LDA run on monoclinic K₃GeSe₃ (No. 12), -2.4% (010) biaxial strain finished: computed band gap = 2.0 eV
GLLB-SC run on K2NiF4-type Ca2SiO4 (I4/mmm), +3% biaxial strain in the (100) plane, other dimensions held finished: computed band gap = 7.9 eV
HSE03 run on rhombohedral In₃Al₂As₄Sb (No. 160) finished: computed band gap = 0.0 eV
GFN1-xTB (tight binding) run on B2PAs (P-4m2), -2.4% uniaxial strain along [100] finished: computed band gap = 1.4 eV
AK13 run on MgGeN2 (I-42d), -3.6% biaxial strain in the (110) plane, other dimensions held finished: computed band gap = 4.3 eV; vs experiment: MgGeN2 (Pna21): band gap = 4.28 eV (film, optical transmittance)
HSE06 run on layered LiCoO₂, +3.6% [11̄00] uniaxial strain finished: computed band gap = 4.1 eV
r²SCAN+D3(BJ) run on BeZnI3Br (P1) finished: computed band gap = 3.8 eV
DD-RSH-CAM run on tetragonal Ba₂OPo (No. 129) finished: computed band gap = 2.9 eV
HSE06 run on Y2Ga2Al3As7 (R3m), on the lattice of In2Ga2Al3As7 finished: computed band gap = 1.7 eV
HSE06 run on trigonal Sr₂CN₂F₂ (No. 164) finished: computed band gap = 5.0 eV
r2SCAN run on Na2Se5 (C2/m) finished: computed band gap = 0.6 eV
HSE06 run on hexagonal LaZnSi (No. 187), +1% (0001) biaxial strain finished: computed band gap = 0.0 eV
HSE06 run on monoclinic Cs₂ThIBr₅ (No. 8) finished: computed band gap = 4.8 eV
HSE06 run on tetragonal CuIn₂PSe₂ (No. 119) finished: computed band gap = 0.8 eV
HISS run on monoclinic Cs₂Cd₂SnTe₄ (No. 12), -1% [100] uniaxial strain finished: computed band gap = 1.7 eV
PBEsol run on TiNbWAl (I-4m2) finished: computed band gap = 0.0 eV
PBEsol run on OII-HfO₂, -1.2% (001) biaxial strain finished: computed band gap = 3.3 eV; vs experiment: unstrained HfO2 (phase not stated): band gap = 5.78 eV
HSE12s run on cubic BaAu₅ (No. 216) finished: computed band gap = 0.0 eV; vs experiment: BaAu5 (P6/mmm): band gap = 0 eV (a metal, no gap)
LDA run on monoclinic Hf₂PtSe₄Te₂ (No. 8) (remark: doubtful: the gap is so narrow that the bands may be crossed or inverted) finished: computed band gap = 0.1 eV
HSE06+D3(BJ) run on monoclinic ZrSn₂S₄Se₂ (No. 8) finished: computed band gap = 1.0 eV
HSE06 run on cubic Ti₇AlN₂ (No. 225) finished: computed band gap = 0.0 eV
HSEsol run on monoclinic Ti₂MoGe₂ (No. 12) finished: computed band gap = 0.0 eV
HSE06 run on monoclinic YAgS₂ (No. 5) finished: computed band gap = 2.2 eV
HSE06 run on trigonal SrMoAsO₆ (No. 149) finished: computed band gap = 0.0 eV